First-principles data

r2SCAN meta-GGA run on SnTi2Ca2O8 (C2/m, monoclinic), uniaxial strain ε = +1.5% along [001] finished: calculated bandgap energy = 3.42 eV
SOGGA run on Ni3AuSe (Pm-3m) finished: lowest zone-center optical phonon frequency (negative if imaginary) = -146.0 cm-1
r2SCAN meta-GGA run on HfTi3Co2Au2 (Cm), at 10 GPa finished: DOS near E_F (about ±0.4 eV) = 0.746 states/eV per atom
r2SCAN meta-GGA run on hafnium nitride (P6_3/mmc, hexagonal), initial symmetry P63/mmc finished: calculated bandgap energy = 0.00 eV [experiment: HfN (Fm-3m): band gap = 0 eV (a metal, no gap)]
GW (G0W0@PBE) run on Al3AuZr2 (R-3m, rhombohedral) finished: calculated bandgap energy = 0.00 eV
r2SCAN meta-GGA run on Ge2Zn2STe3 (P4/mmm, tetragonal) finished: crystallographic density D_x = 6.105 g cm⁻³, mean distance to the closest neighbouring atom = 2.661 angstrom, lattice constant a = 4.084 angstrom, c-axis length = 11.27 angstrom, mean bond length between the Zn site and its 6 nearest neighbours = 2.864 angstrom
DFT (PBEsol) run on Sn2In (I4/mmm, tetragonal) finished: DOS near E_F (about ±0.2 eV) = 0.513 states/eV per atom, mean Fermi speed = 11.60 10⁵ m/s, stiffness matrix element C11 = 70.30 GPa, stiffness matrix element C12 = 34.95 GPa, stiffness matrix element C13 = 48.92 GPa, stiffness matrix element C33 = 49.20 GPa
r2SCAN meta-GGA run on TlMg5Ag4 (P4/mmm, tetragonal), +3% isotropic strain within the (001) plane finished: lattice constant a = 3.389 angstrom, c-axis length = 16.98 angstrom, crystallographic density D_x = 6.447 g cm⁻³, mean distance to the closest neighbouring atom = 2.909 angstrom, shortest Mg nearest-neighbour distance = 2.875 angstrom, longest Mg–X distance (X = first-shell neighbor) = 3.389 angstrom
rev-vdW-DF2 run on PSb2Te4 (R-3m, rhombohedral) finished: DOS near E_F (about ±0.2 eV) = 0.558 states/eV per atom
DFT (PBEsol) run on NiAgS2 (P6_3/mmc, hexagonal), +2.25% isotropic strain within the (0001) plane finished: DOS near E_F (about ±0.2 eV) = 0.642 states/eV per atom, energy relative to the unstrained structure = 7.171 meV per atom, direction-averaged in-plane stress σ_ip (positive for tension) = 3.025 GPa
DFT-LDA run on CsRbBr2Cl4 (R-3m) finished: electron effective mass = 0.87 m0
DFT-LDA run on Ti2Ta2NiCo6 (P3m1, trigonal) finished: DOS near E_F (about ±0.4 eV) = 0.935 states/eV per atom
LAK run on Sn2CdNa6 (C2/m, monoclinic), -2% isotropic strain within the (100) plane finished: DOS near E_F (about ±0.2 eV) = 0.100 states/eV per atom
r2SCAN+rVV10 run on PtZrHfTe6 (P3m1, trigonal) finished: calculated bandgap energy = 0.00 eV
HSE06 hybrid DFT run on Si7C (Pmm2), on the lattice of Ge7C finished: calculated bandgap energy = 0.52 eV
HSE06+D3(BJ) run on SnCdO2 (Pmm2, orthorhombic), at a pressure of 8 GPa finished: calculated minimum direct energy gap = 1.356 eV
r2SCAN meta-GGA run on TlLaS2 (R-3m, rhombohedral), P2/m ordered phase, 50% dissimilar pairs finished: calculated bandgap energy = 2.35 eV
HSE06 hybrid DFT run on ScCa3NSb2 (Immm, orthorhombic), uniaxial strain ε = -0.5% along [010] finished: longest Ca–X distance (X = first-shell neighbor) = 2.578 angstrom, ⟨ε_⊥⟩ = 0.084 %
PET-OMat-S (machine-learned potential) run on dinickel silicide (Pnma, orthorhombic), uniaxial [010] strain of +2%, laterally clamped finished: energy relative to the unstrained structure = 4.423 meV per atom, uniaxial stress (+ tensile, − compressive) = 6.281 GPa
DFT-LDA run on MgIr2O6 (Cmmm) finished: DOS near E_F (about ±0.4 eV) = 0.496 states/eV per atom
SevenNet-0 (machine-learned potential) run on Rh7Au (Fm-3m, cubic), uniaxial strain ε = +1.2% along [110] finished: energy relative to the unstrained structure = 1.067 meV per atom, uniaxial stress (+ tensile, − compressive) = 1.871 GPa
DFT (PBEsol) run on NiCo2Ru5 (R-3m, rhombohedral) finished: DOS near E_F (about ±0.2 eV) = 1.348 states/eV per atom, spin polarization around the Fermi energy = 1.03 %, maximum local spin moment = 0.975 Bohr magnetons
MACE-MPA-0 (machine-learned potential) run on zinc zirconate (Pnma, orthorhombic) finished: lowest zone-center optical phonon frequency (negative if imaginary) = -52.00 cm-1
LAK run on Pb2GaLa6 (Amm2, orthorhombic) (remark: doubtful: it includes the strain energy of another functional's geometry) finished: heat of formation = -0.52 eV atom⁻¹
DFT (PBEsol) run on ZrTiGe2Se2 (P4mm) (remark: without LO-TO splitting) finished: highest-frequency Γ mode without LO–TO splitting = 291 cm-1
r2SCAN meta-GGA run on La2InSi2 (C2/m) finished: heat of formation = -0.67 eV atom⁻¹
DFT (PBEsol) run on In4NAs3 (Pmm2, orthorhombic) finished: optical reflectance for 589 nm light = 34.12 %, index of refraction at 589 nm = 3.437, k (589 nm) = 1.087, index of refraction at 193 nm = 1.247, k (193 nm) = 2.346
r2SCAN+rVV10 run on carbon diselenide (P-3m1, trigonal) finished: heat of formation = 1.44 eV atom⁻¹
DFT (PBEsol) run on rocksalt zirconium nitride (Fm-3m, cubic) finished: DOS near E_F (about ±0.2 eV) = 0.325 states/eV per atom, mean Fermi speed = 10.39 10⁵ m/s, Hill-averaged shear modulus G_H = 162.4 GPa, modulus of elasticity (Hill average) = 406.0 GPa, stiffness matrix element C11 = 590.1 GPa, stiffness matrix element C12 = 110.7 GPa [experiment: shear modulus = 159 GPa (NaCl type), Young's modulus = 510 GPa (fcc), C11 = 471 GPa (295 K, neutron scattering), C12 = 88 GPa (295 K, neutron scattering)]
LDA+U run on marshite (copper(I) iodide) finished: V/N = 25.9 Å^3/atom [experiment: volume = 29.08 Å³/atom (diffraction)]
DFT (PBEsol) run on ordered ZnS0.5Te0.5 (R3m, rhombohedral) finished: lattice constant a = 4.047 angstrom, c-axis length = 19.86 angstrom, crystallographic density D_x = 5.137 g cm⁻³, mean distance to the closest neighbouring atom = 2.400 angstrom
r2SCAN meta-GGA run on CrSrF4 (I4/mcm, tetragonal), FM ordering finished: net spin moment = 0.67 Bohr magnetons per atom